Computed values

r²SCAN+rVV10 run on Os3As4Te2 [P21/c] finished: average volume per atom = 19 Å³ per atom
HSEsol run on SrCu2ThTe4 [P-3m1, trigonal] finished: average volume per atom = 30 Å³ per atom
r²SCAN+rVV10 run on KLiNd2Mo4O16 [C2/c, monoclinic] finished: average volume per atom = 14 Å³ per atom [experiment: volume 13.83 Å³/atom (diffraction)]
r2SCAN run on Ag2OsNbO6 [C2, monoclinic] finished: average volume per atom = 14 Å³ per atom
r2SCAN run on CsPd2As2 [P4/mmm, tetragonal], no spin finished: average volume per atom = 26 Å³ per atom
r²SCAN+rVV10 run on WMoO6 [Pmc21, orthorhombic] finished: average volume per atom = 12 Å³ per atom
r2SCAN run on tricobalt tellurate [R3, rhombohedral] finished: average volume per atom = 11 Å³ per atom [experiment: Co3TeO6 (C2/c): volume 11.28 Å³/atom (292 K, diffraction)]
r²SCAN+rVV10 run on Pt4Se3Cl2 [P-3m1, trigonal] finished: average volume per atom = 20 Å³ per atom
r2SCAN run on La2ThTi2N6 [I4/mmm, tetragonal], no spin finished: average volume per atom = 14 Å³ per atom
r²SCAN+U run on CaMn4O8 [C2/m, monoclinic] finished: average volume per atom = 13 Å³ per atom
HSEsol run on potassium metathioborate [I-42d, tetragonal] finished: average volume per atom = 18 Å³ per atom [experiment: KBS2 (R-3c): volume 24.41 Å³/atom (diffraction)]
r²SCAN+rVV10 run on Mn3Cl8 [R-3m, rhombohedral] finished: average volume per atom = 23 Å³ per atom
r²SCAN+U run on Cr3V16O20 [C2/m] finished: average volume per atom = 10 Å³ per atom
r²SCAN+rVV10 run on LaH2Br [R-3m, rhombohedral] finished: average volume per atom = 19 Å³ per atom
r²SCAN+rVV10 run on Ag3BiS3 [P-1, triclinic] finished: average volume per atom = 22 Å³ per atom
r2SCAN run on ScPtZn [Cmcm, orthorhombic] finished: average volume per atom = 17 Å³ per atom
r2SCAN run on Li6MgPb2 [P3m1, trigonal], no spin finished: average volume per atom = 19 Å³ per atom
r2SCAN run on BeBN [Cmcm] finished: average volume per atom = 8 Å³ per atom
r2SCAN run on ZnNiGa2S4 [I-4] finished: average volume per atom = 18 Å³ per atom
r²SCAN+U run on LaCoAlCmO6 [Pm] finished: average volume per atom = 11 Å³ per atom
PBE run on Ag2BaS2 [P-3m1, trigonal] finished: average volume per atom = 24 Å³ per atom [experiment: volume 23.97 Å³/atom (diffraction)]
r2SCAN run on NaMoSi2O6 [P-1, triclinic] finished: average volume per atom = 11 Å³ per atom
r2SCAN run on Mo2Mn4AlSi [R-3m, rhombohedral] finished: average volume per atom = 14 Å³ per atom
PBE run on Sr2Ru3O10 [C2/m] finished: average volume per atom = 14 Å³ per atom
r²SCAN+D4 run on lutetium oxyhydroxide [Pnma, orthorhombic] finished: average volume per atom = 10 Å³ per atom
r²SCAN+rVV10 run on Ba5O2S3 [I4/mmm] finished: average volume per atom = 31 Å³ per atom
r²SCAN+rVV10 run on CsCaP [P4/nmm, tetragonal] finished: average volume per atom = 34 Å³ per atom
r²SCAN+rVV10 run on Cs3KV2O6F2 [P-3m1, trigonal] finished: average volume per atom = 20 Å³ per atom
r2SCAN run on BaPb(BO3)2 [R-3, rhombohedral] finished: average volume per atom = 14 Å³ per atom
r2SCAN run on PdH [F-43m] finished: average volume per atom = 9 Å³ per atom [experiment: PdH (Fm-3m): volume 8.12 Å³/atom (diffraction)]
r2SCAN run on CaCoAsH [P4/nmm] finished: average volume per atom = 15 Å³ per atom
PBE run on MnPdAu2 [I4/mmm, tetragonal] finished: average volume per atom = 16 Å³ per atom